[PET-OMat-S (machine-learned potential)] Hf2Sn in Cmmm, -1% biaxial strain in the (100) plane (remark: without LO-TO splitting): highest zone-center phonon frequency = 171 cm-1
[LDA] CuGeSbTe in R3m, no. 160, applied [0001]–[11-20] shear of +3.6% (remark: without LO-TO splitting): highest zone-center phonon frequency = 236 cm-1
[HSE06] L10 iron platinum in P4/mmm, no. 123, P = 3 GPa (remark: without LO-TO splitting): highest zone-center phonon frequency = 248 cm-1
[PET-OMat-S (machine-learned potential)] PbSrAs in Cmcm, no. 63 (remark: without LO-TO splitting): highest zone-center phonon frequency = 153 cm-1
[r2SCAN+D3(BJ)] SbS2 in C2/m, no. 12 (remark: without LO-TO splitting): highest zone-center phonon frequency = 483 cm-1
[r2SCAN] VPbO2 in R-3m (remark: without LO-TO splitting): highest zone-center phonon frequency = 516 cm-1
[r2SCAN] Hg5PbSe2Te4 in Cm, no. 8, P = 2 GPa (remark: without LO-TO splitting): highest zone-center phonon frequency = 186 cm-1
[r2SCAN] BiPtTe in Pmn2_1, no. 31, lattice parameters set to PtSbTe values (remark: without LO-TO splitting): highest zone-center phonon frequency = 179 cm-1
[r2SCAN+D3(BJ)-ATM] Ga2MgSiN4 in I-42m, no. 121 (remark: without LO-TO splitting): highest zone-center phonon frequency = 814 cm-1
[HSE06] ZrCa6Se8 in Fm-3m, no. 225 (remark: without LO-TO splitting): highest zone-center phonon frequency = 262 cm-1
[PET-MAD-S 1.6 (machine-learned potential)] Al4AsSbBi2 in P2/m, no. 10 (remark: without LO-TO splitting): highest zone-center phonon frequency = 264 cm-1
[r2SCAN] Cu4K4SeS3 in Imm2, no. 44 (remark: without LO-TO splitting): highest zone-center phonon frequency = 313 cm-1
[MACE-MPA-0+D3(BJ) (machine-learned potential)] InGaAl3P5 in Imm2 (remark: without LO-TO splitting): highest zone-center phonon frequency = 450 cm-1
[PBEsol] Mo2TaN in C2/m, no. 12 (remark: without LO-TO splitting): highest zone-center phonon frequency = 670 cm-1
[PET-OMAD-S+D3(BJ) (machine-learned potential)] Zn3BeS4 in P3m1, no. 156 (remark: without LO-TO splitting): highest zone-center phonon frequency = 601 cm-1
[HSE06] InTi2ZrC in P4/mmm, no. 123 (remark: without LO-TO splitting): highest zone-center phonon frequency = 633 cm-1
[PBEsol] AlRuBiLaO6 in R3, no. 146 (remark: without LO-TO splitting): highest zone-center phonon frequency = 705 cm-1
[r2SCAN] orthorhombic perovskite lanthanum gallium oxide (remark: without LO-TO splitting): highest zone-center phonon frequency = 708 cm-1
[EAM (force field)] L10 PdNi (remark: without LO-TO splitting): highest zone-center phonon frequency = 254 cm-1
[HSE06] InB3N3As in P3m1, no. 156 (remark: doubtful: it relaxed to a cell whose proportions differ from the given one's by over 8%; without LO-TO splitting): highest zone-center phonon frequency = 1565 cm-1
[r2SCAN+rVV10] Mo2SSeTe2 in R3m, no. 160, -1.2% biaxial strain parallel to (0001) (remark: without LO-TO splitting): highest zone-center phonon frequency = 418 cm-1
[HSE06] 2H-CuAlO2 in P63/mmc (remark: without LO-TO splitting): highest zone-center phonon frequency = 870 cm-1; vs experiment: CuAlO2 (rhombohedral delafossite, R-3m): highest zone-centre phonon = 767.2 cm⁻¹ (Raman spectroscopy)
[r2SCAN] AlB4N5 in Imm2 (remark: without LO-TO splitting): highest zone-center phonon frequency = 1163 cm-1
[PET-OMAD-S (machine-learned potential)] Pd4Zn2InSn in P4/mmm (remark: without LO-TO splitting): highest zone-center phonon frequency = 192 cm-1
[rVV10] ThSe2Cl2 in C2/m, no. 12, -1.5% biaxial strain parallel to (001) (remark: without LO-TO splitting): highest zone-center phonon frequency = 266 cm-1
[PET-OMAD-S (machine-learned potential)] molybdenum mononitride in P6_3/mmc, no. 194, -1.2% biaxial strain parallel to (10-10) (remark: without LO-TO splitting): highest zone-center phonon frequency = 647 cm-1
[MACE-MPA-0 (machine-learned potential)] MoBaF6 in R-3m, no. 166 (remark: without LO-TO splitting): highest zone-center phonon frequency = 558 cm-1
[PBEsol] MnEuSbF in Pmmn, no. 59, P = 1.5 GPa (remark: without LO-TO splitting): highest zone-center phonon frequency = 275 cm-1
[PET-OMat-S+D3(BJ) (machine-learned potential)] ZnCd2Mg3S6 in P3m1, no. 156 (remark: without LO-TO splitting): highest zone-center phonon frequency = 394 cm-1
[r2SCAN+D3(BJ)] BiAsSe in C2/m, no. 12, P = 1 GPa (remark: without LO-TO splitting): highest zone-center phonon frequency = 222 cm-1
[PBEsol] Li2PtSc in P4/mmm, no. 123, P = 10 GPa (remark: without LO-TO splitting): highest zone-center phonon frequency = 482 cm-1
[r2SCAN] H2CdO2 in Cm, no. 8, biaxially strained by +3% in the (001) plane, cell otherwise fixed (remark: without LO-TO splitting): highest zone-center phonon frequency = 3768 cm-1; vs experiment: unstrained H2CdO2 (P-3m1): highest zone-centre phonon = 3607 cm⁻¹ (powder, infrared absorption)